Compound	System	Functional	Remark	Highest zone-center phonon [cm-1]	lab value
wurtzite Si0.5Ge0.5	+2.4% uniaxial strain along [11-20], other dimensions held	Tersoff (force field)	without LO-TO splitting	437	Si0.5Ge0.5 (diamond-type random alloy, Fd-3m): highest zone-centre phonon = 490 cm⁻¹ (film, 300 K, Raman scattering)